B2O3 (Ia-3)
functional: r2SCAN
volume: 18 Å³ per atom
measured: B2O3 (P3121): volume 9.05 Å³/atom (diffraction)

SiP (P6_3/mmc)
functional: HSE06 with spin-orbit coupling where it matters, at 300 K
density of states effective mass for electrons mde with the HSE06 hybrid functional: 2.26 m₀

Pt16Sn15S17 (R3), temperature: 300
functional: Boltzmann equation in r²SCAN
orientationally averaged κ_lat at 300 K from r2SCAN: 7.3 W m⁻¹ K⁻¹
r2SCAN BTE phonon thermal conductivity κph in the direction of poorest heat conduction at 300 K: 7.09 W m⁻¹ K⁻¹
ratio of maximum to minimum directional lattice thermal conductivity at 300 K from the Boltzmann transport equation with the r2SCAN functional: 1.09
mean relative phonon linewidth at 300 K (r2SCAN): 0.4 %
wave-like tunneling fraction of the lattice thermal conductivity at 300 K from the Boltzmann transport equation with r2SCAN: 3.04 %

In5As3Se3 (Pmm2)
functional: AMSET without the carriers' screening of phonons (r²SCAN's bands fitted to HSE06's, with spin-orbit coupling)
n-type carrier mobility at 600 K computed with AMSET: 277 cm²/Vs
peak n-type thermoelectric power factor S²σ at 600 K from AMSET: 4.7 μW/(cm K²)
Seebeck coefficient calculated with AMSET at 600 K and an electron concentration of 10¹⁹ cm⁻³: -122 μV K⁻¹
peak n-type ZT at 600 K with an assumed lattice thermal conductivity: 0.24
second-best-axis μn at 600 K computed with AMSET: 269 cm²/Vs
polar optical phonon scattering rate of electrons in the pure crystal at 600 K: 56.5 per ps